DFT results

Experimentally, Li2BaSiO4 (P63cm) has a volume of 12.55 Å³/atom (298 K, diffraction). Within DFT-PBEsol, tetragonal Li2BaSiO4 (I-42m) is found to have an average volume per atom of 12.2 Å^3/atom.

Within DFT-PBEsol, monoclinic CoPt2Al4 (C2/m) is found to have an average volume per atom of 14.6 Å^3/atom.